DFT results

| Formula | Symmetry | experiment | Theory | Eg (HSE06) [eV] |
|---|---|---|---|---|
| RuV2O6 | P42/mnm | - | DFT-HSE06 | 1.61 |
| VO(OH) | Pmn21 | - | DFT-HSE06 | 1.84 |
| Ag3ZrF10 | P-3m1 | - | DFT-HSE06 | 1.92 |
| V2O2F | C2/m | - | DFT-HSE06 | 0.89 |
| Cs6Fe4O9 | P1 | - | DFT-HSE06 | 3.73 |
| FeMo2O4 | I41/amd | - | DFT-HSE06 | 2.39 |
| Mn2O3 | Imm2 | Mn2O3 (ζ, perovskite, P-1): band gap 0.45 eV (direct) | DFT-HSE06 | 1.22 |
| NaRuO3 | Pnna | - | DFT-HSE06 | 2.13 |
| Ni2Mn3V3O12 | P1 | - | DFT-HSE06 | 0.73 |
| Na2RuTaO6 | P21/c | - | DFT-HSE06 | 1.35 |
| Li3CrF6 | R3 | - | DFT-HSE06 | 6.01 |
| AuVF7 | P1 | - | DFT-HSE06 | 1.49 |
| CoMn2MoO6 | R3 | - | DFT-HSE06 | 1.70 |
| Y2Mn7O10 | Pm | - | DFT-HSE06 | 2.06 |
| CaMnO2 | Pmmn | - | DFT-HSE06 | 3.79 |
| Mn3CrPN5 | P21 | - | DFT-HSE06 | 0.83 |
| Ni3IrO6 | R3 | - | DFT-HSE06 | 0.80 |
| Ba2NiRhO6 | R-3m | - | DFT-HSE06 | 0.87 |
| α-MnSe | Fm-3m | band gap 2.5 eV (NaCl type) | DFT-HSE06 | 2.31 |
| SrFeO3 | R-3m | SrFeO3 (Pm-3m): band gap 0.0 eV (film, ellipsometry) | DFT-HSE06 | 0.83 |
| BaYMn2O5 | P4/nmm | - | DFT-HSE06 | 0.83 |
| Eu2HfO4 | P21/c | - | DFT-HSE06 | 2.04 |
| NaMnRuBr6 | P312 | - | DFT-HSE06 | 1.63 |
| Ba2YReO6 | Fm-3m | - | DFT-HSE06 | 0.76 |